DFT results

crystal	space group	functional	result	experimental value
Ba4HfO6	R-3c	HSE	cell volume per atom 18.2 Å³ per atom	-
monoclinic Ge5Se4S	#12	HSE	calculated minimum direct band gap 0.15 eV; calculated SOC-corrected band gap 0.13 eV	-
Sm2Si2O7	Fd-3m	r²SCAN	cell volume per atom 10.6 Å³ per atom	Sm2Si2O7 (P41): volume 12.43 Å³/atom (diffraction)
Sr3WO6	Cc	r²SCAN	high-frequency dielectric constant ε∞ (r2SCAN) 3.93	-